DFT results

Formula  Symmetry  System  Functional  V/N [Å^3/atom]  measured
rhombohedral TiBaO₃  -  ε_[0001] = +3%, uniaxial  PBEsol  13.0  unstrained TiBaO3 (R3m): volume 12.84 Å³/atom (diffraction)
CdTi  P4/nmm  under biaxial strain of +2% in the (001) plane  PBEsol  18.5  unstrained CdTi (P4/nmm): volume 18.88 Å³/atom (diffraction)
ZnBeSeTe  R3m  -  LDA  21.4  -
rock-salt BaS  Fm-3m  -0.5% biaxial strain in the (001) plane  PBE+D3  32.6  unstrained BaS (Fm-3m): volume 32.58 Å³/atom (diffraction)
CaF2-type Ga₂Pt  -  pressurized to 6 GPa  r2SCAN  16.7  Ga2Pt (Fm-3m) at ambient pressure: volume 17.21 Å³/atom (diffraction)
ZnMgSe₂  P3m1  under biaxial strain of +2% in the (0001) plane  PET-MAD-S 1.6+D3(BJ) (machine-learned potential)  24.7  -
wurtzite CdS  -  -  LDA  23.7  volume 25.12 Å³/atom (diffraction)
antifluorite Na₂Se  -  ε_[001] = -3%, uniaxial  LDA  24.1  unstrained Na2Se (Fm-3m): volume 26.31 Å³/atom (diffraction)